DFT results

Crystal & Space group & Case & Theory & Remark & Theoretical bandgap energy [eV] & measured \\
\hline
tetragonal Ba$_3$Sc$_2$O$_5$Cl$_2$ & I4/mmm & - & r²SCAN0 & - & 6.24 & - \\
orthorhombic Ir$_4$Be$_3$B & Cmmm & - & PBE & - & 0.00 & - \\
LiGaS2 & P212121 & - & HSE06 & - & 3.99 & LiGaS2 (Pna21): band gap = 4.15 eV \\
trigonal Ca$_5$Sb$_2$Te$_3$Cl$_{10}$ & P$\bar{3}$m1 & - & HSE06 & - & 1.14 & - \\
Y3Mn5Ni10 & P6mm & - & r²SCAN+rVV10 & - & 0.00 & - \\
rhombohedral PrYS$_3$ & R32 & - & HSE06 & 4f levels left out & 3.30 & - \\
NiF2 & R-3m & - & HSE06 & - & 6.13 & NiF2 (P42/mnm): band gap = 9.0 eV \\
orthorhombic NaCu$_2$O$_2$ & Pnma & - & HSE06 & - & 2.41 & optical gap = 2.25 eV (for light polarised along the Cu²⁺ chains, between 7 and 300 K, by spectroscopic ellipsometry, on a single crystal) \\
PbMgGe2O6 & C2/c & - & HSE06 & - & 4.54 & - \\
yttrium scandium cobalt germanide YScCo₂Ge₄ & Amm2 & spin polarization neglected & r²SCAN & - & 0.00 & - \\
monoclinic KCu$_3$Te$_2$ & C2/m & - & an optimally tuned hybrid with spin-orbit coupling & - & 1.22 & - \\
GdPdSi & P-6m2 & - & r²SCAN & - & 0.00 & - \\